According to DFT-HSE06, ordered ZrTiSi0.25Ge0.75 (I4mm) has a volume of 17.9 Å3/atom.
According to SevenNet-0 (machine-learned potential), Rb4SeSO6 (P3m1) has a volume of 22.3 Å3/atom.
At the PET-OMAD-S (machine-learned potential) level, Cu3MgB (P6_3/mmc) shows a volume of 11.8 Å3/atom.
According to SevenNet-0 (machine-learned potential), HfGeN2O (I4mm) has a volume of 15.5 Å3/atom.
According to DFT (LDA), Pt6VTa (Cmmm) has a volume of 14.7 Å3/atom.
According to DFT-PBEsol, Cd2Si2PSbAs2 (C2) (+1% uniaxial strain along [010]) has a volume of 24.4 Å3/atom.
According to PET-OMat-S (machine-learned potential), Cu3Ta (P6_3/mmc) has a volume of 13.5 Å3/atom.
At the DFT-r2SCAN level, Mo5Ta (P2/m) (ε_[100] = -1%, uniaxial) shows a volume of 15.9 Å3/atom.
According to DFT-PBEsol, In2Zn3Se6 (R3) has a volume of 25.0 Å3/atom.
When unstrained Mg3BN3 (P63/mmc) is measured, the volume is 12.46 Å³/atom (diffraction). At the DFT-r2SCAN level, Mg3BN3 (magnesium boron nitride) (P4/mmm) (ε_[001] = -2.4%, uniaxial) shows a volume of 10.5 Å3/atom.
In the lab, unstrained InAu3 (Pmmn) shows a volume of 17.98 Å³/atom (diffraction). At the PET-MAD-S 1.6 (machine-learned potential) level, InAu3 (Pmmn) (ε_[001] = -2%, uniaxial) shows a volume of 18.6 Å3/atom.
According to PET-OMAD-S (machine-learned potential), Sr2AlNbO6 (strontium aluminum niobate) (Fm-3m) has a volume of 11.7 Å3/atom.
At the DFT-PBEsol level, AuAg2MnS4 (I-42m) (biaxially strained by +1% in the (001) plane) shows a volume of 20.5 Å3/atom.
At the DFT-r2SCAN level, ordered Mg0.5Cd0.5SiSb2 (I-4) shows a volume of 30.3 Å3/atom.
At the MS-PBEl level, ZnSc2La (P4/mmm) shows a volume of 24.9 Å3/atom.
At the DFT-r2SCAN level, SnCdGe2P4 (I-4) shows a volume of 23.0 Å3/atom.
According to DFT-PBEsol, RuNbSi (P-6m2) (biaxially strained by +2% in the (10-10) plane) has a volume of 14.9 Å3/atom.
According to PET-OMAD-S (machine-learned potential), Sc3TaN4 (Cmmm) has a volume of 10.8 Å3/atom.
At the DFT-r2SCAN level, Al5N2As2Sb (R3m) shows a volume of 18.4 Å3/atom.
In the lab, PdTe2 (P-3m1) shows a volume of 23.90 Å³/atom (113 K, diffraction). According to DFT-PBEsol, PdTe2 (palladium ditelluride) (Pa-3) has a volume of 23.7 Å3/atom.
According to r2SCAN+rVV10, Zn4TeSeCl4 (C2/m) has a volume of 22.1 Å3/atom.
In the lab, BiFeO3 (R3c) shows a volume of 12.47 Å³/atom (295 K, diffraction). According to DFT-HSE06, rhombohedral BFO (R3c) has a volume of 12.6 Å3/atom.
According to EAM (force field), Pd2Ta5 (I4/mmm) (biaxially strained by +1.6% in the (001) plane) has a volume of 17.7 Å3/atom.
According to HISS, HfAl2SrO6 (R3) has a volume of 10.4 Å3/atom.
At the SOGGA level, Cu4Sb (I4/m) shows a volume of 13.4 Å3/atom.
According to DFT-HSE06, In3CdBa (I4mm) has a volume of 29.6 Å3/atom.
At the DFT-PBEsol level, AlGaScN3 (P3m1) (biaxially strained by +1.5% in the (0001) plane) shows a volume of 9.9 Å3/atom.
At the TM level, RuPt7 (Fm-3m) shows a volume of 14.9 Å3/atom.
At the PET-MAD-S 1.6 (machine-learned potential) level, Ga2ZnCuBa (I-4m2) shows a volume of 21.0 Å3/atom.
As measured, CuAuZn2 (Fm-3m) has a volume of 14.26 Å³/atom (diffraction). At the MACE-MPA-0 (machine-learned potential) level, CuAuZn2 (P4/mmm) shows a volume of 14.6 Å3/atom.
According to r2SCAN+D3(BJ), CaMgGe3 (Pmn21) has a volume of 24.1 Å3/atom.
At the PBEsol0 level, ordered Mg0.75Zn0.25Se0.5Te0.5 (R3m) shows a volume of 28.1 Å3/atom.